Benchmark for Rb2SiH6 (Fm-3m)

### Highest zone-center phonon (calculated without LO-TO splitting)
| source | value | notes |
|---|---|---|
| LDA | 1744 cm⁻¹ | calculated |
| PET-OMAD-S (machine-learned potential) | 1734 cm⁻¹ | calculated |
| AM05 | 1740 cm⁻¹ | calculated |
| PET-MAD-S 1.6 (machine-learned potential) | 1836 cm⁻¹ | calculated |
| BLYP | 1751 cm⁻¹ | calculated |
| PBEsol | 1745 cm⁻¹ | calculated |
| r2SCAN | 1807 cm⁻¹ | calculated |
| measured | 1742 cm⁻¹ | powder, Raman |

### Lattice constant a
| source | value | notes |
|---|---|---|
| HSE06 | 8.148 Å | calculated |
| r2SCAN | 8.104 Å | calculated |
| measured | 8.157 Å | powder X-ray diffraction |